Computed values

Formula  Symmetry  Case  Method  Remark  Result  measured
(100)-oriented ordered Hf0.5Ti0.5GeSi surface  No. 5  slab thickness = 8.7 Å  PW91  -  DOS within ~0.2 eV of EF 0.458 states/eV per atom  -
MoPt2Si3  No. 26  -  GGA-PBEsol  -  unit-cell edge length a 3.495 Å; lattice constant b 9.150 Å; c-axis length 5.471 Å  a = 3.484, b = 9.151, c = 5.482 Å (293 K, diffraction, on the paper's own axes)
HfPtSi  No. 62  Si_Hf[0], 24 atoms per supercell, pure elements as reference  SevenNet-l3i5 (machine-learned potential)  -  formation enthalpy 2.99 eV  -
ordered Sc0.5In0.5N  No. 123  -  GGA-PBEsol  doubtful: it includes the strain energy of another functional's geometry  mixing enthalpy with respect to Fm-3m ScN and Fm-3m InN 76.65 meV/atom  -
ordered TiSi0.5Ge0.5  No. 12  -  PET-MAD-S 1.6 (machine-learned potential)  without LO-TO splitting  ω_max(Γ) 366 1/cm  -
SrCaAu4O8  I-4  Cl substituting for O (site 2 of 2), 12.5% Cl  GGA-PBEsol  -  calculated largest eigenvalue gap in the neighborhood of the Fermi level 1.073 eV; calculated E_LUMO − E_HOMO 0.000 eV  -
4H-SiC  -  B_Si (site 1 of 2), substitution level 1/16  PET-OMat-S+D3(BJ) (machine-learned potential)  -  energy of substitution 2.34 eV  -
MoSeTe  No. 164  +1.2% biaxial strain in the (0001) plane, indexed on the ordered cell  rev-vdW-DF2  -  unit-cell edge length a 3.459 Å; c-axis length 13.48 Å  -
MgSn3O4  No. 107  Mg_Sn[0] (site 2 of 2), 32 atoms per supercell, pure elements as reference  rev-vdW-DF2  -  formation enthalpy -1.92 eV  -
1T-TiSe2  -  -  vdW-DF  doubtful: it includes the strain energy of another functional's geometry  formation enthalpy -1.09 eV atom⁻¹  -
Ge2BiSbTe5  No. 8  -  r²SCAN  doubtful: it includes the strain energy of another functional's geometry  formation enthalpy -0.06 eV atom⁻¹  -
ordered Cs3Cd0.5Zn0.5Br5  No. 121  Cs_i[0], calculated in a cell of 36 atoms  GGA-PBE  -  net spin magnetic moment per cell 0.989 μB; maximum spin magnetic moment on a single atom 0.250 μB  -